compound & space group & case & method & remark & result & experimental value \\
\hline
InPS$_{4}$ & I-4 & Cd atom occupying an In lattice site ($\mathrm{Cd_{In}}$), 1 in 5 & PBEsol & - & cell length a 5.627 Å; lattice parameter c 8.978 Å; average distance from the dopant site to its 4 nearest neighbors 2.533 Å; ΔV$_{atom}$/V$_{atom}$ -0.605 % & - \\
AlP (aluminum phosphide) & - & (110) surface slab, about 10 Å thick, with As for the outermost P & r²SCAN & - & ionization energy 5.8 eV & - \\
SSeSn & C2/m & two-dimensional structure, 2 layers & HSE06@PBE & - & calculated smallest direct gap 1.517 eV & - \\
GeHfO$_{8}$SiSn & P2 & - & RPBE & doubtful: it includes the strain energy of another functional's geometry & ΔE$_{mix}$ vs. P2 SnGe$_{2}$SiO$_{8}$ and P2 SnHf$_{2}$SiO$_{8}$ 37.68 meV atom⁻¹ & - \\
Bi$_{2}$CaMg$_{2}$ & P-3m1 & - & HSE06 & - & calculated smallest direct gap 0.938 eV & - \\
GeSb$_{2}$SeTe$_{3}$ & - & neutral Ge-on-Se antisite defect ($\mathrm{Ge_{Se}}$) in a sheet, 28-atom cell & PBE & doubtful & electron work function 5.1 eV & - \\
AsO$_{4}$Ta & Pnna & - & PBE & - & formation enthalpy -2.1 eV per atom & - \\
MoNbS$_{2}$Se$_{2}$ & P-6m2 & neutral Se vacancy defect ($\mathrm{Vac_{Se}}$), 24-atom cell, from the pure elements & vdW-DF-C09 & doubtful: it includes the strain energy of another functional's geometry & ΔE$_{f}$ 2.4 eV & - \\
Ga4P2AsSb & R3m & (11-20) surface, 8.1 Å film & PBE & - & conduction band minimum below the vacuum level 3.9 eV & - \\
CdMgO$_{3}$Zn & P2$_{1}$ & neutral Mg vacancy defect ($\mathrm{Vac_{Mg}}$), 24-atom cell, from the pure elements & SevenNet-0 (machine-learned potential) & - & ΔE$_{f}$ 7.7 eV & - \\
BiSb3Se2Te4 & Cm & sheet, 1 layer & PET-MAD-S 1.6+D3(BJ) (machine-learned potential) & - & cleaving energy 0.3 J/m^2 & - \\
N$_{5}$Nb$_{3}$ & Cmcm & - & PW91 & - & calculated smallest direct gap 1.002 eV & - \\
cubic scandium nitride & - & - & LDA & - & Poisson's ratio ν$_{H}$ in the Hill approximation 0.190; polycrystalline longitudinal sound velocity 10.14 km s⁻¹; shear sound speed (polycrystalline) 6.268 km s⁻¹; Debye temperature from elastic constants 928.4 K & Debye temperature = 721 K \\
CoCu & P-6m2 & - & MEAM (force field) & - & second-order elastic constant C$_{44}$ 52.06 GPa; Poisson's ratio ν$_{H}$ in the Hill approximation 0.354; polycrystalline longitudinal sound velocity 5.673 km s⁻¹; shear sound speed (polycrystalline) 2.695 km s⁻¹; Debye temperature from elastic constants 398.6 K & - \\
12R-lead(II) iodide & - & two-dimensional structure, 1 layer & PBE+D3(BJ) & - & cleaving energy 0.2 J/m^2 & - \\
Co$_{2}$FeNi$_{2}$ & C2/m & - & MEAM (force field) & - & incompressibility 203 GPa & - \\
Co$_{3}$Fe$_{2}$O$_{8}$Zn & Imm2 & - & RPBE & - & DOS within ~0.4 eV of E$_{F}$ 0.431 states/eV per atom; spin polarization around the Fermi energy -90.42 %; maximum site-projected spin moment 2.247 Bohr magnetons & - \\
AuBeSb & Cmc2$_{1}$ & - & LDA & - & DOS within ~0.4 eV of E$_{F}$ 0.149 states/eV per atom & - \\
ordered InTe$_{0.5}$Se$_{0.25}$S$_{0.25}$ & Cm & two-dimensional structure, 2 layers & r²SCAN+D3(BJ) & doubtful & ionization energy 5.2 eV & - \\
ordered Ba$_{4}$Hf$_{0.5}$Zr$_{0.5}$O$_{6}$ & R-3 & - & SevenNet-0 (machine-learned potential) & - & incompressibility 76 GPa & - \\
ordered GaP$_{0.5}$As$_{0.5}$ & P3m1 & (11-20)-oriented surface, 7.8 Å film & HSE06@PBE & - & calculated VBM–CBM gap 2.2 eV & bulk GaP0.5As0.5 (alloy, F-43m): band gap = 2.0 eV (300 K) \\
ordered In$_{0.75}$Ga$_{0.25}$P$_{0.5}$As$_{0.5}$ & Amm2 & neutral As-on-In antisite defect ($\mathrm{As_{In}}$) (site 1 of 2), 32-atom cell & PBEsol & - & avg. 1NN radial relaxation around the defect (+ outward, − inward) -0.027 Å; maximum change in position of a host atom 0.106 Å & - \\
GaInPt & F-43m & - & PBE & - & cell length a 6.268 Å & - \\
ordered In$_{0.75}$Al$_{0.25}$N & P3m1 & neutral In vacancy defect ($\mathrm{Vac_{In}}$) (site 2 of 3), 32-atom cell, from the pure elements & PET-OMat-S (machine-learned potential) & - & ΔE$_{f}$ 5.8 eV & - \\
Ge$_{3}$Ir$_{4}$Ni$_{3}$PdSi$_{5}$ & Pm & - & PET-OMat-S (machine-learned potential) & - & incompressibility 168 GPa & - \\
Al$_{4}$CuRu & R-3m & (11-20)-oriented surface, 8.2 Å film & PBEsol & - & mean nearest-neighbour distance 2.458 Å; separation of the film's two opposite outermost atomic planes 6.238 Å; smallest interatomic separation 2.416 Å & - \\
AlAsBSb & R3m & (11-20)-oriented surface, 5.8 Å film & PBE & - & calculated VBM–CBM gap 0.0 eV & - \\
ordered BiSbSe$_{0.5}$Te$_{2.5}$ & Pm & - & HSE06@PBE & - & calculated smallest direct gap 0.448 eV & - \\
ordered Ba$_{0.5}$Sr$_{0.5}$Si$_{2}$ & I-4m2 & - & LDA & doubtful: it includes the strain energy of another functional's geometry & formation enthalpy -0.4 eV per atom & - \\
Mo2S3Se & P3m1 & As substituting for S (site 1 of 3), 1 in 12 & r²SCAN & doubtful: it includes the strain energy of another functional's geometry & energy of substitution 1.9 eV & - \\
Ir$_{2}$NiPtSi$_{4}$ & Pm & neutral Pt vacancy defect ($\mathrm{Vac_{Pt}}$), 32-atom cell, from the pure elements & PET-OMat-S (machine-learned potential) & - & ΔE$_{f}$ 2.6 eV & - \\
ordered Bi$_{2}$S$_{1.5}$Se$_{1.5}$ & C2/m & - & PBE+D3 & - & calculated VBM–CBM gap 0.3 eV & - \\